Calculated properties

1. Sc2GeS (space group P6_3/mmc): r²SCAN+SOC density of states within about 0.2 eV of the Fermi energy 0.236 states/eV per atom
2. Ga6PdCe (space group P4/mmm): DFT (PBEsol) density 7.617 g/cc, average nearest-neighbour interatomic distance 2.587 Å, unit-cell parameter a 4.313 Å, lattice parameter c 7.793 Å, mean Ce-site bond distance (CN = 16) 3.299 Å [lab value: a = 4.345, c = 7.917 Å (layered tetragonal, single crystal X-ray diffraction)]
3. In2CN2O2 (space group P63/mmc): r2SCAN meta-GGA theoretical minimum direct band gap 2.569 eV
4. AlPd2La (space group P6_3/mmc): AM05 theoretical band-gap energy 0.00 eV
5. ZnHgCdSe3 (space group Pmm2), constrained to the CdHgZnS3 lattice: HSE06 hybrid DFT theoretical minimum direct band gap 1.363 eV
6. zinc-blende AlP, under +1.5% shear between [110] and [001]: HSE06 hybrid DFT theoretical minimum direct band gap 4.082 eV [lab value: unstrained AlP (zincblende, F-43m): smallest direct gap = 3.62 eV (300 K, excitonic gap, photoluminescence)]
7. wurtzite ZnS: r2SCAN meta-GGA unit-cell parameter a 3.804 Å, lattice parameter c 6.245 Å, density 4.134 g/cc, average nearest-neighbour interatomic distance 2.333 Å, smallest first-neighbour distance of sulfur 2.333 Å, longest S bond length in the first coordination shell 2.335 Å [lab value: a = 3.822, c = 6.26 Å (wurtzite, 300 K), density = 4.09 g/cm³ (wurtzite 2H, X-ray density)]
8. Ge4CuSSe4 (space group R3m): DFT (PBEsol) mean atomic volume 21.0 Å3/atom
9. Ga3InP3As (space group R3m): optB86b-vdW (remark: doubtful: it includes the strain energy of another functional's geometry) formation energy per atom -0.30 eV atom⁻¹
10. Ga5P3Sb2 (space group R3m): SevenNet-0 (machine-learned potential) (remark: without LO-TO splitting) highest Γ-point phonon frequency 340 cm⁻¹
11. HgCd2STe2 (space group Imm2): r2SCAN meta-GGA formation energy per atom -0.46 eV atom⁻¹
12. 1T-PdSe2, pressure: 2 GPa: rVV10 (remark: without LO-TO splitting) highest Γ-point phonon frequency 212 cm⁻¹ [lab value: PdSe2 (orthorhombic puckered pentagonal layered, Pbca) at ambient pressure: highest zone-centre phonon = 271.5 cm⁻¹ (300 K, Raman)]
13. Zn2Sc6O (space group Fm-3m): MACE-MPA-0 (machine-learned potential) mean atomic volume 18.8 Å3/atom
14. SnTaBa2O6 (space group P4/mmm): HSE06 hybrid DFT softest optical mode frequency at q = 0 (negative if unstable) 71.50 cm⁻¹
15. AlAg7 (space group Fm-3m): GFN1-xTB (tight binding) bulk modulus K 105 GPa
16. chalcopyrite AlCuSe2 (space group I-42d), (100) in-plane biaxial strain of +2%: r2SCAN meta-GGA strain-induced change in total energy 4.614 meV/atom, mean in-plane stress σ∥ (positive = tensile) 1.690 GPa
17. AlIn4As2Sb3 (space group Imm2): SOGGA formation energy per atom -0.07 eV atom⁻¹
18. 3R-TaS2 (space group R3m), -3% uniaxial strain along [0001], other dimensions held: HSE06+D3(BJ) theoretical band-gap energy 0.00 eV
19. CuAuPt2 (space group P4/mmm): HSE06 hybrid DFT (remark: without LO-TO splitting) highest Γ-point phonon frequency 185 cm⁻¹
20. Cd3Zn2SeSTe3 (space group Cm): DFT (PBEsol) (remark: without LO-TO splitting) highest Γ-point phonon frequency 284 cm⁻¹
21. MgZnO2 (space group P3m1), 3 + 3 superlattice: r2SCAN meta-GGA lattice thermal conductivity (κxx + κyy + κzz)/3 at room temperature 29.86 W/(m·K), lattice thermal conductivity perpendicular to the c axis at room temperature 37.87 W/(m·K), κL,c(300 K) 13.84 W/(m·K), orientation-averaged phonon thermal conductivity at room temperature for isotopically pure material 32.30 W/(m·K)
22. GaAgS2 (space group C2/m): r2SCAN meta-GGA one-third of the trace of the high-frequency dielectric tensor 7.360, directionally averaged long-wavelength refractive index 2.713 [lab value: GaAgS2 (I-42d): electronic permittivity = 5.7 (optical reflectivity); GaAgS2 (chalcopyrite, I-42d): refractive index = 2.32]
23. AlIn2ScN4 (space group R-3m), (0001) in-plane biaxial strain of +2.4%: DFT-LDA strain-induced change in total energy 17.74 meV/atom, mean in-plane stress σ∥ (positive = tensile) 10.66 GPa
24. Al3NiAu2Ti2Hf (space group Amm2), constrained to the HfTi2Rh2NiAl3 lattice: r²SCAN+rVV10 density of states within about 0.2 eV of the Fermi energy 0.612 states/eV per atom